{"formula": "antifluorite K2S", "xc": "DFT-PBEsol", "a-axis lattice constant [Å]": 7.311, "density [g cm⁻³]": 1.874, "mean distance to the closest neighbouring atom [Å]": 3.166, "d_min(K–first shell) [Å]": 3.166, "maximum distance from K to its first-shell neighbors [Å]": 3.166, "lab value": "a = 7.39 Å (fluorite, X-ray diffraction), density 1805 kg/m³ (287 K)"}
{"formula": "Al2BP3", "sg": "I-4m2", "xc": "DFT-PBEsol", "a-axis lattice constant [Å]": 3.593, "cell parameter along the c axis [Å]": 16.02, "density [g cm⁻³]": 2.533, "mean distance to the closest neighbouring atom [Å]": 2.200}
{"formula": "ordered Ge0.75Si0.25", "sg": "P-4m2, no. 115", "case": "+3% uniaxial strain parallel to [001]", "xc": "DFT-r2SCAN", "a-axis lattice constant [Å]": 3.937, "cell parameter along the c axis [Å]": 5.773, "density [g cm⁻³]": 4.564, "mean distance to the closest neighbouring atom [Å]": 2.431, "d_min(Si–first shell) [Å]": 2.422, "maximum distance from Si to its first-shell neighbors [Å]": 2.422}
{"formula": "B2 ScAg", "xc": "DFT-PBEsol", "a-axis lattice constant [Å]": 3.382, "density [g cm⁻³]": 6.562, "mean distance to the closest neighbouring atom [Å]": 2.929, "lab value": "a = 3.412 Å (CsCl type, 298 K)"}
{"formula": "LaNiBN", "sg": "P4/nmm, no. 129", "xc": "DFT-PBEsol", "a-axis lattice constant [Å]": 3.705, "cell parameter along the c axis [Å]": 7.370, "density [g cm⁻³]": 7.303, "mean distance to the closest neighbouring atom [Å]": 1.880, "lab value": "a = 3.727 Å (tetragonal)"}
{"formula": "B2 YZn", "xc": "DFT-PBEsol", "a-axis lattice constant [Å]": 3.521, "density [g cm⁻³]": 5.871, "mean distance to the closest neighbouring atom [Å]": 3.049, "average distance between Zn and its 8 nearest neighbours [Å]": 3.049, "lab value": "a = 3.577 Å (CsCl type, 298 K)"}
{"formula": "hexagonal La2O3", "sg": "P-3m1", "case": "at 5 GPa", "xc": "DFT-PBEsol", "a-axis lattice constant [Å]": 3.879, "cell parameter along the c axis [Å]": 5.877, "density [g cm⁻³]": 7.063, "mean distance to the closest neighbouring atom [Å]": 2.395, "d_min(La–first shell) [Å]": 2.331, "maximum distance from La to its first-shell neighbors [Å]": 2.653, "lab value": "La2O3 (La2O3 type (D5_2), P-3m1) at ambient pressure: a = 3.93, c = 6.11 Å; La2O3 (P-3m1) at ambient pressure: density 6.51 g/cm³ (theoretical full density)"}
{"formula": "FeSi-type OsSi", "xc": "DFT-PBEsol", "a-axis lattice constant [Å]": 4.749, "density [g cm⁻³]": 13.54, "mean distance to the closest neighbouring atom [Å]": 2.380, "lab value": "a = 4.729 Å, density 13.704 g/cm³ (X-ray)"}
{"formula": "ZrNb2CN2", "sg": "I4/mmm, no. 139", "xc": "DFT-r2SCAN", "a-axis lattice constant [Å]": 3.194, "cell parameter along the c axis [Å]": 13.45, "density [g cm⁻³]": 7.673, "mean distance to the closest neighbouring atom [Å]": 2.202}
{"formula": "PbF2", "sg": "Fm-3m", "case": "at 20 GPa", "xc": "DFT-PBEsol", "a-axis lattice constant [Å]": 5.562, "density [g cm⁻³]": 9.466, "mean distance to the closest neighbouring atom [Å]": 2.408, "d_min(F–first shell) [Å]": 2.408, "maximum distance from F to its first-shell neighbors [Å]": 2.408, "ΔV/V_0 [%]": -15.88, "lab value": "PbF2 (CaF2 type, Fm-3m) at ambient pressure: a = 5.942 Å (powder, 310 K, X-ray diffraction); PbF2 (fluorite, Fm-3m) at ambient pressure: density 7.763 g/cm³ (single crystal, 291 K)"}
{"formula": "HfTaVC2", "sg": "R3m, no. 160", "xc": "DFT-PBEsol", "a-axis lattice constant [Å]": 3.107, "cell parameter along the c axis [Å]": 21.94, "density [g cm⁻³]": 11.79, "mean distance to the closest neighbouring atom [Å]": 2.145}
{"formula": "NaYS2", "sg": "R-3m, no. 166", "case": "P = 1 GPa", "xc": "DFT-PBEsol", "a-axis lattice constant [Å]": 3.915, "cell parameter along the c axis [Å]": 19.55, "density [g cm⁻³]": 3.379, "mean distance to the closest neighbouring atom [Å]": 2.750, "d_min(Y–first shell) [Å]": 2.712, "maximum distance from Y to its first-shell neighbors [Å]": 2.712, "lab value": "NaYS2 (α-NaFeO2 type, R-3m) at ambient pressure: a = 3.968, c = 19.89 Å (X-ray diffraction)"}
{"formula": "cubic SnTe", "xc": "DFT-PBEsol", "a-axis lattice constant [Å]": 6.279, "density [g cm⁻³]": 6.607, "mean distance to the closest neighbouring atom [Å]": 3.140, "average distance between Sn and its 6 nearest neighbours [Å]": 3.140, "lab value": "a = 6.285 Å (NaCl type (B1)), density 6.45 g/cm³ (298 K)"}
{"formula": "B2NP", "sg": "Cm", "case": "+0.75% uniaxial strain along [010]", "xc": "r²SCAN+D3(BJ)", "a-axis lattice constant [Å]": 5.733, "cell length b [Å]": 2.779, "cell parameter along the c axis [Å]": 4.948, "density [g cm⁻³]": 2.866, "mean distance to the closest neighbouring atom [Å]": 1.618, "d_min(N–first shell) [Å]": 1.524}
{"formula": "VFeSb", "sg": "F-43m, no. 216", "xc": "DFT-PBEsol", "a-axis lattice constant [Å]": 5.722, "density [g cm⁻³]": 8.102, "mean distance to the closest neighbouring atom [Å]": 2.478, "lab value": "a = 5.82 Å (powder)"}
{"formula": "antifluorite Li2O", "case": "(111) biaxial strain, ε = -1.2%", "xc": "DFT-PBEsol", "a-axis lattice constant [Å]": 4.559, "density [g cm⁻³]": 2.095, "mean distance to the closest neighbouring atom [Å]": 1.966, "d_min(O–first shell) [Å]": 1.966, "maximum distance from O to its first-shell neighbors [Å]": 1.997, "strain perpendicular to the (111) plane [%]": 0.658, "lab value": "unstrained Li2O (Fm-3m): density 2013 kg/m³ (298 K); unstrained Li2O (anti-fluorite, Fm-3m): a = 4.611 Å (298 K)"}
{"formula": "alpha-Ti", "sg": "P6_3/mmc, no. 194", "case": "P = 5 GPa", "xc": "DFT-PBEsol", "a-axis lattice constant [Å]": 2.858, "cell parameter along the c axis [Å]": 4.521, "density [g cm⁻³]": 4.972, "mean distance to the closest neighbouring atom [Å]": 2.798, "d_min(Ti–first shell) [Å]": 2.798, "maximum distance from Ti to its first-shell neighbors [Å]": 2.858, "lab value": "Ti (P63/mmc) at ambient pressure: density 4.5 g/cm³ (wire); Ti (hcp, P63/mmc) at ambient pressure: a = 2.95, c = 4.69 Å (298 K)"}
{"formula": "WIr2Al", "sg": "P4/mmm", "xc": "DFT-PBEsol", "a-axis lattice constant [Å]": 2.826, "cell parameter along the c axis [Å]": 7.030, "density [g cm⁻³]": 17.61, "mean distance to the closest neighbouring atom [Å]": 2.625}
{"formula": "Be2C", "sg": "Fm-3m, no. 225", "case": "P = 15 GPa", "xc": "DFT-PBEsol", "a-axis lattice constant [Å]": 4.218, "density [g cm⁻³]": 2.658, "mean distance to the closest neighbouring atom [Å]": 1.826, "d_min(Be–first shell) [Å]": 1.826, "maximum distance from Be to its first-shell neighbors [Å]": 1.826, "ΔV/V_0 [%]": -6.264, "lab value": "Be2C (Fm-3m) at ambient pressure: density 2.42 g/cm³; Be2C (fluorite type, Fm-3m) at ambient pressure: a = 4.342 Å"}
{"formula": "trigonal YOF", "case": "P = 2.5 GPa", "xc": "DFT-PBEsol", "a-axis lattice constant [Å]": 3.742, "cell parameter along the c axis [Å]": 18.62, "density [g cm⁻³]": 5.467, "mean distance to the closest neighbouring atom [Å]": 2.282, "d_min(O–first shell) [Å]": 2.230, "maximum distance from O to its first-shell neighbors [Å]": 2.239, "lab value": "YOF (rhombohedral, R-3m) at ambient pressure: a = 3.797, c = 18.89 Å (hexagonal axes, stoichiometric), density 5.23 g/cm³ (powder, X-ray density, X-ray diffraction)"}
{"formula": "PtS", "sg": "P4_2/mmc, no. 131", "case": "-0.5% uniaxial strain parallel to [001]", "xc": "DFT-PBEsol", "a-axis lattice constant [Å]": 3.479, "cell parameter along the c axis [Å]": 6.036, "density [g cm⁻³]": 10.32, "mean distance to the closest neighbouring atom [Å]": 2.303, "d_min(S–first shell) [Å]": 2.303, "maximum distance from S to its first-shell neighbors [Å]": 2.303, "lab value": "unstrained PtS (P42/mmc): density 10.25 g/cm³; unstrained PtS (tetragonal, P42/mmc): a = 3.477 Å"}
{"formula": "Ga3NP2", "sg": "P3m1, no. 156", "xc": "DFT-PBEsol", "a-axis lattice constant [Å]": 3.638, "cell parameter along the c axis [Å]": 8.946, "density [g cm⁻³]": 4.617, "mean distance to the closest neighbouring atom [Å]": 2.153}
{"formula": "galena (PbS)", "case": "P = 3 GPa", "xc": "DFT-PBEsol", "a-axis lattice constant [Å]": 5.807, "density [g cm⁻³]": 8.115, "mean distance to the closest neighbouring atom [Å]": 2.904, "d_min(S–first shell) [Å]": 2.904, "maximum distance from S to its first-shell neighbors [Å]": 2.904, "ΔV/V_0 [%]": -4.537, "lab value": "PbS (Fm-3m) at ambient pressure: a = 5.936 Å (diffraction); PbS (cubic, Fm-3m) at ambient pressure: density 7500 kg/m³ (299 K)"}
{"formula": "CrB-type NiB", "case": "P = 3 GPa", "xc": "DFT-PBEsol", "a-axis lattice constant [Å]": 2.880, "cell length b [Å]": 7.285, "cell parameter along the c axis [Å]": 2.959, "density [g cm⁻³]": 7.438, "mean distance to the closest neighbouring atom [Å]": 1.929, "d_min(Ni–first shell) [Å]": 2.074, "lab value": "NiB (Cmcm): a = 2.925, b = 7.396, c = 2.966 Å (diffraction, on the paper's own axes); NiB (orthorhombic, Cmcm) at ambient pressure: density 7.17 g/cm³ (theoretical density)"}
{"formula": "IrO2", "sg": "P4_2/mnm, no. 136", "case": "(001) biaxial strain, ε = +1.6%", "xc": "DFT-PBEsol", "a-axis lattice constant [Å]": 4.543, "cell parameter along the c axis [Å]": 3.120, "density [g cm⁻³]": 11.56, "mean distance to the closest neighbouring atom [Å]": 1.972, "d_min(O–first shell) [Å]": 1.972, "maximum distance from O to its first-shell neighbors [Å]": 1.993, "lab value": "unstrained IrO2 (rutile, P42/mnm): a = 4.49, c = 3.14 Å; unstrained IrO2 (tetragonal, P42/mnm): density 11.7 g/cm³ (298 K)"}
{"formula": "PbFCl-type LaSF", "case": "(001) biaxial strain, ε = +3%", "xc": "DFT-PBEsol", "a-axis lattice constant [Å]": 4.121, "cell parameter along the c axis [Å]": 6.682, "density [g cm⁻³]": 5.559, "mean distance to the closest neighbouring atom [Å]": 2.661, "d_min(F–first shell) [Å]": 2.568, "maximum distance from F to its first-shell neighbors [Å]": 3.090, "lab value": "unstrained LaSF (P4/nmm): a = 4.04, c = 6.97 Å (diffraction); unstrained LaSF (tetragonal PbFCl type, P4/nmm): density 5.54 g/cm³ (298 K, directly measured, not X-ray)"}
{"formula": "wurtzite AlP", "sg": "P63mc", "xc": "DFT-PBEsol", "a-axis lattice constant [Å]": 3.862, "cell parameter along the c axis [Å]": 6.340, "density [g cm⁻³]": 2.351, "mean distance to the closest neighbouring atom [Å]": 2.367, "average distance between P and its 4 nearest neighbours [Å]": 2.369, "lab value": "AlP (cubic, F-43m): density 2.4 g/cm³ (300 K)"}
{"formula": "scheelite-type SrMoO4", "xc": "DFT-PBEsol", "a-axis lattice constant [Å]": 5.390, "cell parameter along the c axis [Å]": 11.90, "density [g cm⁻³]": 4.755, "mean distance to the closest neighbouring atom [Å]": 1.908, "average distance between Mo and its 4 nearest neighbours [Å]": 1.777, "lab value": "a = 5.36, c = 11.94 Å (scheelite), density 4.662 g/cm³ (scheelite)"}
{"formula": "ZrNiSn half-Heusler", "xc": "DFT-PBEsol", "remark": "doubtful", "a-axis lattice constant [Å]": 6.070, "lab value": "a = 6.109 Å (neutron powder diffraction)"}
{"formula": "ordered Mg0.5Zn0.5O", "sg": "P-4m2, no. 115", "xc": "DFT-PBEsol", "a-axis lattice constant [Å]": 3.251, "cell parameter along the c axis [Å]": 4.486, "density [g cm⁻³]": 4.263, "mean distance to the closest neighbouring atom [Å]": 1.972}
{"formula": "HgZnSSe", "sg": "P3m1, no. 156", "xc": "DFT-PBEsol", "a-axis lattice constant [Å]": 4.024, "cell parameter along the c axis [Å]": 6.785, "density [g cm⁻³]": 6.581, "mean distance to the closest neighbouring atom [Å]": 2.441}
{"formula": "cubic CaF2", "case": "(111) biaxial strain, ε = +1%", "xc": "DFT-PBEsol", "a-axis lattice constant [Å]": 5.446, "density [g cm⁻³]": 3.212, "mean distance to the closest neighbouring atom [Å]": 2.336, "d_min(Ca–first shell) [Å]": 2.336, "maximum distance from Ca to its first-shell neighbors [Å]": 2.365, "strain perpendicular to the (111) plane [%]": -0.965, "lab value": "unstrained CaF2 (cubic, Fm-3m): density 3.18 g/cm³ (293 K); unstrained CaF2 (fluorite type, Fm-3m): a = 5.463 Å"}